First-principles data

According to rSCAN, B2 nickel monoaluminide (space group #221) (+0.75% isotropic strain within the (111) plane) has a volume of 11.8 Å³/atom. In the lab, unstrained NiAl (Pm-3m) shows a volume of 11.96 Å³/atom (diffraction).

According to rSCAN, antiperovskite Co<sub>3</sub>InN has a density of states within about 0.2 eV of the Fermi level of 0.354 states/eV per atom, a spin polarisation near the Fermi level of -48.92 % and a largest spin moment on one atom of 1.118 μB.

According to SevenNet-0 (machine-learned potential), LaBiGa<sub>2</sub>O<sub>6</sub> (space group #164) has a shear modulus (Hill average) of 39.50 GPa, a Young's modulus (Hill average) of 108.5 GPa, an elastic constant C11 of 164.8 GPa, an elastic constant C12 of 122.7 GPa, an elastic constant C13 of 131.0 GPa and an elastic constant C33 of 207.2 GPa.

According to RPBE, Bi (space group Im-3m) has a density of states within about 0.2 eV of the Fermi level of 0.642 states/eV per atom and a mean Fermi velocity of 13.77 10⁵ m/s.

According to DFT-LDA, FePdCo<sub>2</sub> (space group #139) (-2.4% isotropic strain within the (001) plane) has a density of states within about 0.2 eV of the Fermi level of 1.074 states/eV per atom, a mean Fermi velocity of 2.921 10⁵ m/s, a spin polarisation near the Fermi level of -66.97 % and a largest spin moment on one atom of 2.657 μB.

According to PBE+D3, Ba<sub>2</sub>SrSnH<sub>8</sub> (space group #99) has a calculated band gap of 0.00 eV.

At the PET-OMat-S+D3(BJ) (machine-learned potential) level, scandium sesquiselenide (space group #166) (remark: without LO-TO splitting) shows a highest zone-center phonon frequency of 294 cm-1.

According to r2SCAN meta-GGA, CaPtGa (space group #62) (uniaxially strained by -2% along [100]) has a longest distance from Pt to its first shell of neighbours of 2.636 Å and a mean transverse strain of 0.632 %.

At the r2SCAN meta-GGA level, Ge2Sb2Se5 (space group Cm) shows a shortest distance from Ge to its first shell of neighbours of 2.532 Å and a longest distance from Ge to its first shell of neighbours of 3.277 Å.

At the PBE+D3(BJ) level, Cd<sub>3</sub>ZnTe<sub>4</sub> (space group #215) shows a volume of 32.6 Å³/atom.

At the PET-OMat-S (machine-learned potential) level, Re2AuGa (space group P4/mmm) shows a volume of 15.3 Å³/atom.

At the DFT (PBE) level, YFe6Ga2Ge4 (space group Cmcm) shows a net magnetic moment of 0.74 μB/atom.

According to DFT (PBE), NaNdS<sub>2</sub> (space group #166) (+1% isotropic strain within the (0001) plane) has a calculated band gap of 0.40 eV.

At the DFT-LDA level, wurtzite gallium monophosphide (space group #186) (remark: without LO-TO splitting) shows a highest zone-center phonon frequency of 376 cm-1. When GaP (zinc blende, F-43m) is measured, the highest zone-centre phonon is 367 cm⁻¹ (Raman spectroscopy).

At the GFN1-xTB (tight binding) level, SiGe<sub>3</sub> (space group #115) (+1.2% isotropic strain within the (001) plane) shows a calculated smallest direct gap of 0.212 eV.

At the LAK level, B1 cadmium(II) telluride shows a formation energy of -0.38 eV/atom. Measurements on CdTe (F-43m) find a formation enthalpy of -92.5 kJ/mol (single crystal, 298 K).

At the DFT (PBE) level, Rb2NaBiCl6 (space group P4/mmm) shows a volume of 34.0 Å³/atom.

According to r2SCAN meta-GGA, Mg<sub>7</sub>ZnO<sub>8</sub> (space group #10) (shear strain of +3.6% between the [100] and [010] directions) has a mean distance to the nearest neighbour of 2.078 Å, a shortest distance from Zn to its first shell of neighbours of 2.104 Å and a longest distance from Zn to its first shell of neighbours of 2.160 Å.

At the r²SCAN+rVV10 level, Co<sub>2</sub>FeTl (space group #225) (remark: doubtful) shows a density of states within about 0.2 eV of the Fermi level of 0.615 states/eV per atom and a spin polarisation near the Fermi level of -46.98 %.

According to rev-vdW-DF2, GeSb2S2Te2 (space group R3m) has a density of 5.719 g/cm³, a mean distance to the nearest neighbour of 2.816 Å, a lattice constant a of 4.095 Å, a lattice constant c of 38.12 Å and a mean distance from the Ge site to its 6 nearest neighbours of 2.866 Å.

According to r2SCAN meta-GGA, L21 ZnCo<sub>2</sub>Ge (with the lattice vectors of MnCo<sub>2</sub>Ge) has a net magnetic moment of 0.25 μB/atom.

At the MACE-MPA-0 (machine-learned potential) level, TiV<sub>2</sub>Si<sub>2</sub>C<sub>5</sub> (space group #160) shows a shear modulus (Hill average) of 76.27 GPa, a Young's modulus (Hill average) of 202.6 GPa, an elastic constant C11 of 327.8 GPa, an elastic constant C12 of 143.3 GPa, an elastic constant C13 of 149.4 GPa and an elastic constant C33 of 245.7 GPa.

At the DFT (PBEsol) level, Zn<sub>2</sub>STe (space group #160) (+0.8% isotropic strain within the (0001) plane) shows a volume of 23.7 Å³/atom.

At the DFT (PBEsol) level, a nanosheet of LiBiBr<sub>4</sub> (under an in-plane biaxial strain of +1%) shows a calculated smallest direct gap of 2.655 eV.

According to DFT (PBEsol), hafnium dioxide (space group #137) (remark: doubtful) has a static dielectric constant of 61.4. Experimentally, HfO2 (phase not stated) has a static permittivity of 21 (approximate value).

According to HSE06 hybrid DFT, lanthanum scandium oxide (space group #140) has a calculated band gap of 4.71 eV. In experiments on LaScO3 (Pnma), the band gap is 6.0 eV (onset of optical conductivity).

At the DFT (PBEsol) level, LaHfNO<sub>2</sub> (space group #24) shows a mean electron effective mass of 0.64 m_e.

According to GFN1-xTB (tight binding), CuPt-ordered GaAlAs2 (space group R3m) (+1.5% uniaxial strain along [0001], other dimensions held) (remark: without LO-TO splitting) has a highest zone-center phonon frequency of 314 cm-1.

At the DFT (PBEsol) level, disodium peroxide (space group #189) shows a volume of 12.3 Å³/atom. When NaO (P-62m) is measured, the volume is 12.48 Å³/atom (diffraction).

According to DFT (PBE), a nanosheet of indium(II) telluride has an electron affinity of 3.71 eV.

At the DFT (PBE) level, In<sub>5</sub>AlP<sub>6</sub> (space group #6) shows a lattice constant a of 7.199 Å, a lattice constant b of 4.158 Å, a lattice constant c of 10.18 Å, a density of 4.286 g/cm³, a mean distance to the nearest neighbour of 2.509 Å and a β of the conventional cell of 90.00 °.

At the PET-OMat-S (machine-learned potential) level, LuNiFeO<sub>4</sub> (space group #160) shows a shear modulus (Hill average) of 53.78 GPa, a Young's modulus (Hill average) of 144.2 GPa, an elastic constant C11 of 223.5 GPa, an elastic constant C12 of 138.6 GPa, an elastic constant C13 of 108.1 GPa and an elastic constant C33 of 207.2 GPa.